Calculated properties

IrMo$_4$Ti$_5$ (P4/mmm, No. 123)
functional: r2SCAN
volume: 15.5 Å³/atom

AgH$_7$In$_2$ (R-3m, No. 166)
functional: vdW-DF-cx
volume: 11.2 Å³/atom

Au$_3$BiSe$_4$ (I-42m, No. 121)
functional: r2SCAN
volume: 27.7 Å³/atom

BiBrSe (P2$_1$/m, No. 11)
functional: r²SCAN+D3(BJ)
volume: 32.0 Å³/atom

Fe$_4$MnNiPd$_4$ (P4mm, No. 99)
functional: PBEsol
volume: 12.9 Å³/atom

NbPt (P2/m, No. 10)
functional: r2SCAN
volume: 16.2 Å³/atom

Ti2SnSSe5 (P3m1)
functional: rev-vdW-DF2
volume: 22.8 Å³/atom

Bi$_2$Li$_2$Th (P-3m1, No. 164), at p = 2 GPa
functional: PBEsol
volume: 26.3 Å³/atom

BiF$_5$N$_2$ (Immm, No. 71), +1.5% (100) biaxial strain
functional: PET-OMat-S+D3(BJ) (machine-learned potential)
volume: 19.3 Å³/atom

CdCu$_2$Te$_4$Ti (I-42m, No. 121)
functional: AM05
volume: 28.8 Å³/atom

CaO$_6$Sr$_5$ (C2/m, No. 12), -3% (010) biaxial strain
functional: r2SCAN
volume: 16.0 Å³/atom

α-N (Pa-3, No. 205)
functional: LDA
volume: 17.2 Å³/atom

BiF3 (P63/mmc), at 7.5 GPa
functional: PET-OMAD-S (machine-learned potential)
volume: 12.1 Å³/atom
lab value: BiF3 (Fm-3m) at ambient pressure: volume 12.10 Å³/atom (295 K, diffraction)

S (P2$_1$/c, No. 14), at p = 8 GPa
functional: PET-OMat-S+D3(BJ) (machine-learned potential)
volume: 17.9 Å³/atom
lab value: S (P21/c) at ambient pressure: volume 26.50 Å³/atom (diffraction)

Be$_2$Cd$_3$Se$_5$ (Imm2, No. 44)
functional: SG4
volume: 22.9 Å³/atom

GaN$_4$ScY$_2$ (C2/m, No. 12)
functional: LDA
volume: 12.1 Å³/atom

OZr$_3$ (P6$_3$22, No. 182), -1.5% (11-20) biaxial strain
functional: PBEsol
volume: 17.2 Å³/atom
lab value: unstrained OZr3 (R-3c): volume 17.83 Å³/atom (diffraction)

Pt$_2$S$_4$Se$_2$Sn (P3m1, No. 156), -0.75% (0001) biaxial strain
functional: rev-vdW-DF2
volume: 20.6 Å³/atom

Cd$_5$SSe$_5$Zn (P3m1, No. 156), -3% (0001) biaxial strain
functional: PBEsol
volume: 25.6 Å³/atom

MnO$_4$Zr (P2$_1$/c, No. 14)
functional: PET-OMat-S (machine-learned potential)
volume: 11.4 Å³/atom

Pd$_4$RhSc$_5$ (P4/mmm, No. 123), -2% (100) biaxial strain
functional: MACE-MPA-0 (machine-learned potential)
volume: 17.6 Å³/atom

U2Rh2In (P4/mbm)
functional: r2SCAN
remark: doubtful
volume: 21.1 Å³/atom

Hf$_3$O$_8$Zr (Pmmm, No. 47)
functional: PBEsol
volume: 10.6 Å³/atom

Ag$_2$GeSSe$_3$Zn (Cm, No. 8)
functional: PBEsol
volume: 23.4 Å³/atom